First-principles data

compound & symmetry & system & method & remark & top zone-centre optical mode [cm⁻¹] & measured \\
\hline
MgZrIrRh & F-43m & on the lattice of MgTiIrRh & DFT (r2SCAN) & without LO-TO splitting & 355 & - \\
L12 TaCo3 & Pm-3m & +1.6% biaxial strain in the (111) plane & EAM (force field) & without LO-TO splitting & 278 & - \\
CsK2InCl6 & R3 & +1% biaxial strain in the (0001) plane & DFT-PBEsol & without LO-TO splitting & 259 & - \\
BaNiCu2 & R-3m & - & DFT-PBEsol & without LO-TO splitting & 245 & - \\
intermetallic PtIr$_{2}$Cu$_{3}$ & P-6m2 & - & hybrid DFT (HSE06) & without LO-TO splitting & 228 & - \\
HgPbSe (mercury lead selenide) & P3m1 & fixed HgSnSe cell & DFT-PBEsol & doubtful: differences from other cells or methods may come from unequal k-meshes, smearings or other settings; without LO-TO splitting & 114 & - \\
Cs$_{4}$ZnSb$_{2}$ (cesium zinc antimonide) & R-3m & fixed Fr$_{4}$ZnSb$_{2}$ cell & PET-MAD-S 1.6 (machine-learned potential) & without LO-TO splitting & 284 & - \\
KSr$_{2}$O$_{6}$I & R-3 & ε$_{biax}$ = -1.5% in the (11-20) plane & DFT (r2SCAN) & without LO-TO splitting & 723 & - \\
TaF$_{4}$ (tantalum fluoride) & I4/mmm & ε$_{biax}$ = -1% in the (001) plane & r2SCAN+D3(BJ) & without LO-TO splitting & 623 & - \\
RuNi2Cu & P-6m2 & - & DFT-PBEsol & without LO-TO splitting & 289 & - \\
SrAgSi (strontium silver silicide) & P6$_{3}$/mmc & - & DFT-PBEsol & without LO-TO splitting & 289 & - \\
GaAl$_{3}$N$_{3}$P & Cm & - & DFT (r2SCAN) & without LO-TO splitting & 662 & - \\
NbNi$_{6}$Si (niobium nickel silicide) & P-6m2 & - & DFT-PBEsol & without LO-TO splitting & 304 & - \\
Ba$_{3}$CdO$_{4}$ (barium cadmium oxide) & Cmmm & fixed Ba$_{3}$SrO$_{4}$ cell & SOGGA & without LO-TO splitting & 403 & - \\
MoSSe & P2$_{1}$/m & fixed SnSSe cell & r2SCAN+rVV10 & without LO-TO splitting & 281 & MoSSe (Janus 2H-type monolayer, P3m1): highest zone-centre phonon 444 cm⁻¹ (monolayer, 10 K, Raman) \\
Hf$_{2}$S (hafnium sulfide) & P6$_{3}$/mmc & ε$_{biax}$ = -1.5% in the (0001) plane & DFT (r2SCAN) & without LO-TO splitting & 320 & - \\